[LAK] rock-salt RbBr (space group Fm-3m) (remark: without LO-TO splitting): highest zone-center phonon frequency = 98 cm-1; vs expt.: RbBr (Fm-3m): highest zone-centre phonon 88 cm⁻¹ (film, far-infrared transmission)